{"compound": "Ge2Si3", "space_group": "C2/m", "system": "+2% (001) biaxial strain, out-of-plane dimension fixed", "method": "PBEsol", "hole effective mass (harmonic mean over directions) [m0]": 0.160, "E_strained − E_unstrained [meV/atom]": 10.28, "mean in-plane stress (negative in compression) [GPa]": 3.748}
{"compound": "Ge5Si11", "space_group": "Pm", "system": "+1% (001) biaxial strain, out-of-plane dimension fixed", "method": "PBE+rVV10L", "hole effective mass (harmonic mean over directions) [m0]": 0.164}
{"compound": "BST 50/50", "space_group": "P4/mmm", "system": "+4.5% [110]/[001] shear strain", "method": "PBEsol", "remark": "doubtful", "hole effective mass (harmonic mean over directions) [m0]": 1.163}
{"compound": "Cl5O4Re2", "space_group": "P1", "method": "PBEsol", "remark": "doubtful", "hole effective mass (harmonic mean over directions) [m0]": 5.482}
{"compound": "YScAlN3", "space_group": "Imm2", "system": "at 4 GPa", "method": "PBEsol", "hole effective mass (harmonic mean over directions) [m0]": 0.415}
{"compound": "matlockite-type BaFI", "system": "-0.8% uniaxial deformation along [100]", "method": "PBE+D3", "remark": "doubtful", "hole effective mass (harmonic mean over directions) [m0]": 0.949}
{"compound": "ditantalum pentoxide", "space_group": "Pmm2", "system": "+0.5% uniaxial deformation along [001]", "method": "vdW-DF-C09", "hole effective mass (harmonic mean over directions) [m0]": 1.767}
{"compound": "rocksalt sodium hydride", "system": "under uniaxial strain of +2.4% in the [001] direction, other dimensions fixed", "method": "LDA", "remark": "doubtful", "hole effective mass (harmonic mean over directions) [m0]": 1.354}
{"compound": "indium gallium zinc oxide", "space_group": "R3m", "system": "(0001) biaxial strain, ε = +0.75%", "method": "r2SCAN", "hole effective mass (harmonic mean over directions) [m0]": 1.167}
{"compound": "P4Si2Sr3", "space_group": "C2/c", "system": "constrained to the Sr3Si2As4 lattice", "method": "PBEsol+D3", "hole effective mass (harmonic mean over directions) [m0]": 1.367}
{"compound": "Ge3O8Sn", "space_group": "C2/m", "method": "PBE", "hole effective mass (harmonic mean over directions) [m0]": 1.410}
{"compound": "wurtzite indium monophosphide", "system": "under uniaxial strain of +4.5% in the [0001] direction, other dimensions fixed", "method": "PBEsol", "remark": "doubtful: the gap is so narrow that the bands may be inverted", "hole effective mass (harmonic mean over directions) [m0]": 0.076, "experiment": "InP (P63mc): hole mass 0.81 m_e (nanostructure, along c, magneto-photoluminescence up to 29 T)"}
{"compound": "α-lithium metaborate", "system": "-2.25% uniaxial deformation along [001]", "method": "PBE+D3(BJ)", "remark": "doubtful", "hole effective mass (harmonic mean over directions) [m0]": 2.166}
{"compound": "GeN4Si2", "space_group": "Pm", "system": "-3% uniaxial deformation along [001]", "method": "AM05", "hole effective mass (harmonic mean over directions) [m0]": 1.183}
{"compound": "AlGa3P4", "space_group": "Amm2", "system": "1.5 GPa", "method": "PBE+D3", "hole effective mass (harmonic mean over directions) [m0]": 0.238}
{"compound": "Cd2Cl6Zn", "space_group": "C2/m", "system": "(010) biaxial strain, ε = +1.6%", "method": "optB86b-vdW", "remark": "doubtful", "hole effective mass (harmonic mean over directions) [m0]": 2.304}